{"compound": "orthorhombic Sc3VO4Cl4", "space_group": "#42", "method": "BEEF-vdW", "volume [Å³ per atom]": 19.2}
{"compound": "tetragonal Cs2Na2Mg4SbAs3", "space_group": "#107", "method": "PBEsol", "volume [Å³ per atom]": 29.8}
{"compound": "orthorhombic Sr2CuO3", "space_group": "#71", "method": "HSE12", "volume [Å³ per atom]": 14.4, "experimental value": "volume 14.54 Å³/atom (diffraction)"}
{"compound": "tetragonal AgMn2InTe4", "space_group": "#121", "system": "under biaxial strain of +1.5% in the (001) plane", "method": "MACE-MPA-0+D3(BJ) (machine-learned potential)", "volume [Å³ per atom]": 32.3}
{"compound": "SrY2Ag2Au", "space_group": "I4mm", "method": "PBEsol", "volume [Å³ per atom]": 24.2}
{"compound": "monoclinic MnWPt10", "space_group": "#12", "method": "HSEsol", "remark": "not the ground state", "volume [Å³ per atom]": 14.8}
{"compound": "rhombohedral InGaNAs", "space_group": "#160", "system": "under biaxial strain of -1% in the (0001) plane", "method": "PBEsol", "volume [Å³ per atom]": 18.7}
{"compound": "tetragonal Ti4AuIn3", "space_group": "#123", "method": "optB88-vdW", "volume [Å³ per atom]": 18.5}
{"compound": "orthorhombic Na2AuBi", "space_group": "#63", "method": "HISS", "volume [Å³ per atom]": 27.2}
{"compound": "trigonal VWS2Te2", "space_group": "#156", "method": "rVV10", "volume [Å³ per atom]": 22.3}
{"compound": "CaAl2B2O7", "space_group": "R32", "method": "PBEsol", "volume [Å³ per atom]": 13.1}
{"compound": "orthorhombic MgZnTe2", "space_group": "#26", "system": "under biaxial strain of +2.4% in the (100) plane", "method": "r2SCAN", "volume [Å³ per atom]": 32.1}
{"compound": "PtNiSe4", "space_group": "P2/m", "method": "rVV10", "volume [Å³ per atom]": 20.4}
{"compound": "trigonal SrRh2P2", "space_group": "#154", "method": "optB88-vdW", "volume [Å³ per atom]": 19.1}
{"compound": "triclinic HfAu4Zn", "space_group": "#2", "method": "PBEsol", "volume [Å³ per atom]": 17.1}
{"compound": "Ta2NbWGe2Si6", "space_group": "I4mm", "method": "HSEsol", "volume [Å³ per atom]": 14.3}